DFT results

A (110)-oriented film of AlLiF$_{4}$ (~9 Å thick, outermost F replaced by Br) was studied in DFT-PBE, where its calculated direct band gap equals 4.641 eV.
SnPbSSe (11$\bar{2}$0) [R3m] (film 12.6 angstroms in thickness) was studied in DFT-PBEsol, where its calculated direct band gap equals 1.277 eV.
A (010) film of Cd2SnO4 (about 10 Å thick, with Mg for the outermost Cd) was studied in DFT-PBEsol, where its calculated direct band gap equals 1.354 eV.
Within HSE03, the (100) surface of TiSiO4 [Cmmm] (15.6 Å film) is found to have a calculated direct band gap of 2.196 eV.
An atomically thin sheet of WSeTe [P6$_{3}$mc] (2-layer slab) was studied in HSE06@PBE, where its calculated direct band gap equals 1.294 eV.
Within PBE+D3(BJ), δ-H$_{4}$NBr (110) (film 8.4 angstroms in thickness) is found to have a calculated direct band gap of 3.670 eV.
A (110)-oriented film of Si$_{2}$N$_{2}$O (~9 Å thick, outermost N replaced by P) was studied in HSE06@PBE, where its calculated direct band gap equals 2.947 eV.
A (11$\bar{2}$0)-oriented film of AlInN$_{2}$ (with a thickness of about 8 Å, orientation given in the ordered crystal's own axes) was studied in DFT-HSE06, where its calculated direct band gap equals 2.138 eV.
Ruddlesden-Popper PbBa$_{2}$O$_{4}$ (001) [I4/mmm] (film 19.9 angstroms in thickness) was studied in PBE0@PBE, where its calculated direct band gap equals 3.473 eV.
Within DFT-PBE, theta-Al$_{2}$O$_{3}$ (100) (film 11.6 angstroms in thickness) is found to have a calculated direct band gap of 4.374 eV. When bulk Al2O3 (sapphire, R-3c) is measured, the band gap is 9.0 eV.
Within HSE06@PBE, hexagonal MoTe$_{2}$ is found to have a calculated direct band gap of 1.523 eV. Experiment gives it a smallest direct gap of 1.06 eV (roughly, as the A exciton's energy, at an unstated temperature, by spectroscopic ellipsometry, on exfoliated multilayer flakes).
HfO$_{2}$ [Pca2$_{1}$] was studied in HSE06@PBE, where its calculated direct band gap equals 6.521 eV. Experiment gives HfO2 (monoclinic, P21/c) a smallest direct gap of 5.61 eV (powder, 300 K, diffuse reflectance).
A sheet of InGaSe2 [R3m] (3 layers) was studied in SCAN, where its calculated direct band gap equals 1.025 eV.
Sb$_{2}$S$_{3}$ [Pnma] was studied in PBE0@PBE, where its calculated direct band gap equals 2.347 eV. Experiment gives it a smallest direct gap of 1.72 eV (single crystal, direct, optical absorption).
Within HSE06@PBE, beta-AlGaO$_{3}$ (001) (film 11.0 angstroms in thickness) is found to have a calculated direct band gap of 3.495 eV. When AlGaO3 (alloy, R-3c) is measured, the band gap is 6.45 eV (film, XPS energy-loss onset).
The (11-20) surface of NaBiS2 [R-3m] (8.1 Å film) was studied in PBE+D3(BJ), where its calculated direct band gap equals 2.057 eV. In the lab, NaBiS2 (alloy, Fm-3m) shows a band gap of 1.4 eV (nanostructure, optical absorption).
Within HSE06@PBE, AlN (10$\bar{1}$0) (film 13.5 angstroms in thickness) is found to have a calculated direct band gap of 4.075 eV. As measured, bulk AlN (P63mc) has a band gap of 6.1 eV (direct).
Within LAK, cuprite-type Ag$_{2}$O is found to have a calculated direct band gap of 0.418 eV. Experiment gives it a band gap of 1.2 eV.
Within WC, beta-Si$_{3}$N$_{4}$ is found to have a calculated direct band gap of 4.332 eV. As measured, Si3N4 (γ, spinel, Fd-3m) has a band gap of 5.05 eV.
Within PBE0@PBE, corundum-type In2O3 [R-3c] is found to have a calculated direct band gap of 3.132 eV. In the lab, In2O3 (bixbyite, Ia-3) shows a band gap of 2.9 eV.
A sheet of LiGaCl4 [C2/m] (1 layer) was studied in HSE06@PBE, where its calculated direct band gap equals 4.651 eV.
TaAgS$_{3}$ (110) [Cmcm] (film 6.5 angstroms in thickness) was studied in DFT-r2SCAN, where its calculated direct band gap equals 0.752 eV.
Within DFT-HSE06, Pb$_{5}$Se$_{4}$Te (110) [C2/m] (film 8.2 angstroms in thickness) is found to have a calculated direct band gap of 1.440 eV.
SiGeO$_{4}$ (100) [P2$_{1}$] (film 4.4 angstroms in thickness) was studied in DFT (LDA), where its calculated direct band gap equals 4.212 eV.